Computed values

| Formula | Space group | Case | Functional | Remark | Result | experiment |
|---|---|---|---|---|---|---|
| Pb₆GeO₈ | P6₃mc | - | r²SCAN | - | optical dielectric constant calculated with r2SCAN 4.50 | - |
| MnIr₃Al₄ | Pmmm | - | r²SCAN | - | maximum local moment m_max 3.10 μ_B; volume magnetization μ0M 0.31 T; modulus of the electron spin polarization P(EF) 10 %; min(E_non-FM) − EFM 13 meV per magnetic atom | - |
| BaCu₂O₂ | I4₁/amd | - | GGA-PBEsol | - | average volume per atom 16.0 A^3/atom | volume = 16.48 Å³/atom (diffraction) |
| YInSe2 | R-3m | - | r2SCAN+rVV10 | - | rigidity modulus 25 GPa; Young's modulus E 63 GPa | - |
| CsCuO | I4/mmm | - | r2SCAN+rVV10 | - | net spin moment 0.00 μ_B/atom | - |
| C₆H₈N₄ | P2₁/c | - | r²SCAN | - | enthalpy of formation -0.08 eV atom⁻¹ | - |
| HfMoSi | Pnma | (101) slab | RPBE | on (101), nearest to Mo | Ea(N₂(g) dissociative adsorption, RPBE) 0.08 eV | - |
| Sc₃AuN | Pm-3m | (100) slab | r²SCAN | - | E_surf 1.35 J/m2 | - |
| AgMg2InTe4 | I-42m | Cu on In's site | the study of a defect (r2SCAN+rVV10, along one configuration coordinate) | - | FWHM of the defect emission band at 300 K 0.19 eV | - |
| ScCo₂Ga₃ | P6/mmm | - | GGA-PBEsol | - | enthalpy of formation -0.46 eV atom⁻¹ | - |
| Ti₅Al₂C₃ | R-3m | (01-12) slab, slab: large | RPBE | - | Cl adsorption energy (RPBE) -2.067 eV | - |
| wolframite-type MgMoO4 | P2/c | neutral O vacancy | r²SCAN | - | total magnetic moment change ΔM upon vacancy formation 0.00 μ_B | - |
| CaCu₂Si | Pnma | (101) slab | r²SCAN | on (101), O next to Ca, H to Ca and Si | r2SCAN activation energy for dissociation of adsorbed H₂O 0.42 eV; H₂O dissociation TS energy (r2SCAN) -0.64 eV | - |
| Ru3Al2Ge | P-3m1 | - | r²SCAN | - | enthalpy of formation -0.60 eV atom⁻¹ | - |
| Ti₂PtN | Cmcm | single selenium impurity atom | r²SCAN | - | solution energy of Se on the N site 1.61 eV; enthalpy of solution of Se substituting for N at the solubility limit 3.29 eV; Se_N defect relaxation volume ΔV_rel 16.2 Å3 | - |
| Sn₅Se₇ | C2/m | - | r²SCAN | - | net spin moment 0.00 μ_B/atom | - |
| Zn3V2O8 | Cmce | - | r2SCAN+D4 | - | average volume per atom 11.0 A^3/atom | - |
| Pd3S4 | R-3m | - | vdW-DF-cx | - | ρ_calc 6.29 g/cm³; energy above the convex hull of competing phases 129 meV/atom; density of states at the Fermi level 0.36 per eV per atom | - |
| SrTi₂Bi₂O | P4/mmm | - | r2SCAN+rVV10 | - | average volume per atom 22.8 A^3/atom | - |
| Ge3Te4 | R-3m | (01-15) surface | r2SCAN+D4 | - | E_surf 0.30 J/m2 | - |
| Lu₂NiAg | P4/mmm | - | r²SCAN | - | transport spin polarisation Pt (negative for minority spin) 0.00 %; lowest intraband plasma frequency over all polarization directions 5.49 eV; max. eigenvalue of the ωp tensor 5.78 eV; ρλ product 10.0 10⁻¹⁶ Ω m²; (ρλ)_min (best transport axis) 9.6 10⁻¹⁶ Ω m²; ρλ along the worst axis 11.0 10⁻¹⁶ Ω m² | - |
| Tm₂TiO₅ | Pnma | interstitial hydrogen atom | the study of a defect in HSE06 (with r2SCAN's lattice and size correction) | 4f levels left out | defect acceptor charge transition level (CTL) relative to EV from the HSE06 hybrid functional 3.84 eV; deepest defect level from the nearest band edge (HSE06) 1.43 eV; HSE06 donor level of Hi below the conduction band minimum 1.43 eV; HSE06 ΔE_form(H_i, q = +1) at the top of the valence band with the chemical potential taken from H₂ gas -2.20 eV | - |
| SrBi2O4 | C2/m | - | r²SCAN | - | net spin moment 0.00 μ_B/atom | - |
| Fe₅Ge₂ | C2/m | - | r²SCAN | - | enthalpy of formation -0.01 eV atom⁻¹ | - |
| Ba8Nb15AsO48 | Cm | - | r2SCANh | - | computed SOC-corrected band gap 3.54 eV; ρ_calc 5.61 g/cm³; energy above the convex hull of competing phases 33 meV/atom | - |
| Mn₂RhTi₂S₈ | C2/m | - | r²SCAN | - | enthalpy of formation -1.12 eV atom⁻¹ | - |
| RbNbSBr4 | C2 | - | HSE06+D3 | - | computed Eg 2.58 eV | - |
| LiAg₇ | P4/mmm | - | r²SCAN | - | rigidity modulus 27 GPa; Young's modulus E 73 GPa | - |
| Al₂₇P₂₆N | F-43m | - | B3LYP | - | ρ_calc 2.32 g/cm³; energy above the convex hull of competing phases 37 meV/atom | - |
| YSbSe₃ | R3m | - | r2SCAN+D4 | - | net spin moment 0.00 μ_B/atom | - |
| 4H-silicon carbide | - | platinum incorporated on the silicon sublattice | r2SCAN, against HSE06's band edges | - | EC − ED 1.79 eV; acceptor transition level relative to the valence band maximum 1.86 eV | - |
| CaFe2O4-type strontium yttrium oxide | - | - | r2SCAN+rVV10 | - | enthalpy of formation -3.69 eV atom⁻¹ | - |